Simulation summary

YFeO3 (R3c)
functional: PBEsol+U
maximum site-projected spin moment: 3.829 μ_B

IrW (Pm-3m, No. 221)
functional: DFT (PBE)
cell volume per atom: 15.7 Å^3/atom
lab value: IrW (Pmma): volume 14.78 Å³/atom (diffraction)

trigonal SbI3
functional: PBE+D3(BJ)
cell volume per atom: 40.4 Å^3/atom
lab value: volume 42.20 Å³/atom (diffraction)

β-Si3N4 (P6_3/m, No. 176)
functional: DFT-LDA
density: 3.239 g/cc
average nearest-neighbour interatomic distance: 1.725 Å
a: 7.577 Å
c-axis lattice parameter: 2.893 Å
minimum pair distance r_min around Si sites: 1.722 Å
lab value: density 3.19 g/cm³ (β, hexagonal, theoretical density), a = 7.608, c = 2.911 Å (β)